Compound	Space group	Method	E_form [eV atom⁻¹]	experiment
AlRh	Pm-3m, no. 221	r2SCAN	-1.16	formation enthalpy = -212.7 kJ/mol (powder, direct synthesis calorimetry)